- α-cobalt (space group #194), under biaxial strain of +3.6% in the (0001) plane, other dimensions fixed: PBEsol (remark: without LO-TO splitting) maximum zone-center phonon frequency (no LO-TO splitting) 233 1/cm
- zinc-blende silicon carbide, under biaxial strain of +4.5% in the (001) plane, other dimensions fixed: PBEsol (remark: without LO-TO splitting) maximum zone-center phonon frequency (no LO-TO splitting) 710 1/cm; vs lab value: unstrained SiC (3C (zinc blende), F-43m): highest zone-centre phonon = 797.5 cm⁻¹ (292 K, FTIR reflectance)
- indium sulfide (space group #9): PBE (remark: without LO-TO splitting) maximum zone-center phonon frequency (no LO-TO splitting) 340 1/cm; vs lab value: In2S3 (tetragonal defect spinel, I41/amd): highest zone-centre phonon = 367 cm⁻¹ (Raman scattering)
- Cs2GeI6 (space group #225), under uniaxial strain of -2.4% in the [110] direction: SevenNet-0 (machine-learned potential) (remark: without LO-TO splitting) maximum zone-center phonon frequency (no LO-TO splitting) 131 1/cm
- SnSi5Ge6 (space group #6): PET-OMat-S (machine-learned potential) (remark: without LO-TO splitting) maximum zone-center phonon frequency (no LO-TO splitting) 391 1/cm
- GeSi2 (space group Imm2), at 2 GPa: PET-OMAD-S (machine-learned potential) (remark: without LO-TO splitting) maximum zone-center phonon frequency (no LO-TO splitting) 490 1/cm
- MgZnO2 (space group #156), at a pressure of 1.5 GPa: PBEsol (remark: without LO-TO splitting) maximum zone-center phonon frequency (no LO-TO splitting) 546 1/cm
- hafnium diselenide (space group #141): SevenNet-l3i5 (machine-learned potential) (remark: without LO-TO splitting) maximum zone-center phonon frequency (no LO-TO splitting) 188 1/cm
- Pt6CuAl (space group #123): EAM (force field) (remark: without LO-TO splitting) maximum zone-center phonon frequency (no LO-TO splitting) 277 1/cm
- Ge3HfF10 (space group Pmmm): SevenNet-0 (machine-learned potential) (remark: without LO-TO splitting) maximum zone-center phonon frequency (no LO-TO splitting) 511 1/cm
- TiSiC2 (space group P63mc): PBEsol (remark: without LO-TO splitting) maximum zone-center phonon frequency (no LO-TO splitting) 791 1/cm
- NaP2BiSe6 (space group #4): PET-OMat-S (machine-learned potential) (remark: without LO-TO splitting) maximum zone-center phonon frequency (no LO-TO splitting) 478 1/cm
- alpha-quartz SiO2 (space group P3221), +1.6% biaxial strain in the (0001) plane, other dimensions held: PBE (remark: without LO-TO splitting) maximum zone-center phonon frequency (no LO-TO splitting) 1143 1/cm; vs lab value: unstrained SiO2 (P3221): highest zone-centre phonon = 1157 cm⁻¹ (1.5 K, infrared reflectivity fit)
- Sc3InB2N6 (space group #5): PET-MAD-S 1.6 (machine-learned potential) (remark: without LO-TO splitting) maximum zone-center phonon frequency (no LO-TO splitting) 938 1/cm
- FeCoNi (space group P3m1): MACE-MPA-0 (machine-learned potential) (remark: without LO-TO splitting) maximum zone-center phonon frequency (no LO-TO splitting) 222 1/cm
- hcp Ag (space group P63/mmc): PET-OMat-S (machine-learned potential) (remark: without LO-TO splitting) maximum zone-center phonon frequency (no LO-TO splitting) 158 1/cm
- Ge5Si (space group Imm2), -2% uniaxial strain along [100]: Tersoff (force field) (remark: without LO-TO splitting) maximum zone-center phonon frequency (no LO-TO splitting) 431 1/cm
- GaAlBi2 (space group #115), under uniaxial strain of -2% in the [001] direction: PBE (remark: doubtful; without LO-TO splitting) maximum zone-center phonon frequency (no LO-TO splitting) 274 1/cm
- SrCaO2 (space group #166), at a pressure of 6 GPa: r2SCAN (remark: without LO-TO splitting) maximum zone-center phonon frequency (no LO-TO splitting) 485 1/cm
- t-hafnium oxide: PBEsol (remark: without LO-TO splitting) maximum zone-center phonon frequency (no LO-TO splitting) 665 1/cm; vs lab value: HfO2 (P21/c): highest zone-centre phonon = 773 cm⁻¹ (Raman scattering)
- Al4As3Sb (space group #160): PBE (remark: without LO-TO splitting) maximum zone-center phonon frequency (no LO-TO splitting) 366 1/cm
- InGaTe2 (space group #140), under biaxial strain of +3.6% in the (001) plane, other dimensions fixed: CHGNet 0.3.0 (machine-learned potential) (remark: without LO-TO splitting) maximum zone-center phonon frequency (no LO-TO splitting) 162 1/cm
- cubic tungsten trioxide, under uniaxial strain of +0.8% in the [001] direction: WC (remark: without LO-TO splitting) maximum zone-center phonon frequency (no LO-TO splitting) 600 1/cm
- W2MoSe9 (space group Cmmm): PET-OMAD-S (machine-learned potential) (remark: without LO-TO splitting) maximum zone-center phonon frequency (no LO-TO splitting) 263 1/cm
- beta-lithium aluminide (space group #227), biaxially strained by +1% in the (111) plane: MACE-MPA-0 (machine-learned potential) (remark: without LO-TO splitting) maximum zone-center phonon frequency (no LO-TO splitting) 356 1/cm
- antimony telluride (space group #166): LDA (remark: without LO-TO splitting) maximum zone-center phonon frequency (no LO-TO splitting) 167 1/cm; vs lab value: highest zone-centre phonon = 165 cm⁻¹ (rhombohedral, Raman spectroscopy)
- rock-salt zirconium nitride (space group #225): PBE (remark: without LO-TO splitting) maximum zone-center phonon frequency (no LO-TO splitting) 480 1/cm
- NaLiSiH6 (space group #216), under uniaxial strain of +0.5% in the [111] direction: PBEsol+D3(BJ) (remark: without LO-TO splitting) maximum zone-center phonon frequency (no LO-TO splitting) 1975 1/cm
- HfWN2 (space group #156): PET-OMat-S (machine-learned potential) (remark: without LO-TO splitting) maximum zone-center phonon frequency (no LO-TO splitting) 585 1/cm
- zirconium silicate (space group #65), constrained to the GeSiO4 lattice: PBE (remark: without LO-TO splitting) maximum zone-center phonon frequency (no LO-TO splitting) 1039 1/cm; vs lab value: unstrained ZrSiO4 (zircon, tetragonal, I41/amd): highest zone-centre phonon = 1008 cm⁻¹ (Raman spectroscopy)
- BaPbHf2O6 (space group #123), under biaxial strain of -4.5% in the (001) plane, other dimensions fixed: MACE-MPA-0 (machine-learned potential) (remark: without LO-TO splitting) maximum zone-center phonon frequency (no LO-TO splitting) 752 1/cm
- In4P2AsN (space group R3m): SevenNet-l3i5 (machine-learned potential) (remark: without LO-TO splitting) maximum zone-center phonon frequency (no LO-TO splitting) 448 1/cm